{"compound": "Hg3AsS4Br", "space_group": "P63mc", "system": "Cu substituting for Hg, 1 in 12", "method": "DD-RSH-CAM", "remark": "doubtful", "calculated widest DOS gap near the Fermi level E_F [eV]": 2.639, "experiment": "Hg3AsS4Br (P63mc): optical gap 2.43 eV (taken as an indirect gap, at room temperature, from a Tauc plot of absorption, on a single crystal)"}